DFT results

We ran LDA on Sb substituting for Se in Se in P3121 (3.7% Sb) and found that its calculated energy gap between occupied and unoccupied states is 0.000 eV. We ran PBE on the (100) surface plane of GaAl2P3 in I-4m2, tetragonal (film 3.9 angstroms in thickness) and found that its ionization potential is 5.9 eV. We ran PBE on Ba3SrSi8 in R32, rhombohedral and found that its Hill shear modulus is 33.89 GPa, its VRH Young's modulus is 84.04 GPa, its frequency of the highest optical mode at Γ in the computed cell is 367.0 cm⁻¹, its mixing energy relative to BaSi2 and SrSi2 in the P4332 structure is 0.195 meV per atom, its Poisson's ratio (Voigt–Reuss–Hill average) is 0.240 and its polycrystalline longitudinal sound velocity is 4.977 km s⁻¹. We ran optB88-vdW on the (001) surface plane of TiSi2-type TiGe2 (film 13.1 angstroms in thickness) and found that its work function φ is 4.1 eV. We ran PET-OMAD-S (machine-learned potential) on Ge7C in P-43m, cubic and found that its polycrystalline longitudinal sound velocity is 5.030 km s⁻¹, its v_t (polycrystal) is 2.802 km s⁻¹ and its θ_D from elastic constants is 344.4 K. We ran PBEsol on NaSbTe2 in P3m1, trigonal and found that its volume is 38 Å^3/atom. We ran r2SCAN on the (010) surface plane of CdHg4ZnSe6 in Cm, monoclinic (film 19.2 angstroms in thickness) (remark: doubtful: it includes the strain energy of another functional's geometry) and found that its γ_surf is 0.2 J m-2. When the (110) surface plane of HgTe in F-43m, cubic (film 4.6 angstroms in thickness) is calculated with PBE, the electron affinity χ is 3.5 eV. Measurements on HgTe (F-43m) find an electron affinity of 5.5 eV. We ran r2SCAN on germanium incorporated on the aluminum sublattice (Ge_Al) (site 1 of 3) in Al3B5N8 in Cm, monoclinic (1-in-6 replacement) and found that its lattice parameter a is 18.46 Å, its b-axis lattice constant is 2.754 Å, its unit cell dimension c is 4.797 Å, its mean dopant–neighbour distance over the 4 closest atoms is 1.884 Å and its relative change in volume per atom is 0.615 %. We ran LAK on Li3GdAg4 in Im-3m and found that its spin polarization ratio near the Fermi energy is 24.54 % and its largest on-site spin moment is 6.906 μ_B. We ran PBEsol on the (11-20) surface plane of CaMn2P2 in P-3m1, trigonal (film 3.7 angstroms in thickness) and found that its magnetic moment is 1.3 Bohr magnetons per atom. We ran BLYP on the (110) surface plane of monoclinic Nb6C5 (film 4.5 angstroms in thickness) and found that its work function φ is 2.6 eV. We ran SevenNet-l3i5+D3(BJ) (machine-learned potential) on WMo3S8 in Pm and found that its enthalpy of formation is -1.0 eV atom⁻¹. We ran PET-OMAD-S (machine-learned potential) on PtGe2 in Pnnm, orthorhombic and found that its volume is 17 Å^3/atom. Experiment gives it a volume of 17.39 Å³/atom (diffraction). When the (11-20) surface plane of CdZnSe2 in P3m1, trigonal (film 8.4 angstroms in thickness) is calculated with PBE0@PBE, the calculated VBM–CBM gap is 3.2 eV. In experiments on bulk CdZnSe2 (alloy, F-43m), the band gap is 2.1 eV (experimental value quoted from Adachi's 2009 compilation). When the (0001) surface plane of ilmenite-type ZnSnO3 in R-3, rhombohedral (film 9.5 angstroms in thickness) is calculated with PBE, the electron affinity χ is 5.0 eV.